First-principles data

Formula  Symmetry  measured  Theory  Remark  Result
AlFeNd$_2$O$_6$  P2$_1$/c  -  r²SCAN+U  4f moments left out  magnetic moment 0.00 μB/atom
indium fluoride (InF$_3$)  R$\bar{3}$c  volume 15.19 Å³/atom (diffraction)  r²SCAN  -  volume 14.8 Å³ per atom
SrIn2S4  Cccm  SrIn2S4 (Fddd): volume 25.66 Å³/atom (diffraction)  GGA-PBE  -  volume 26.9 Å³ per atom
NiMnS2  P3m1  -  r²SCAN  -  volume 16.0 Å³ per atom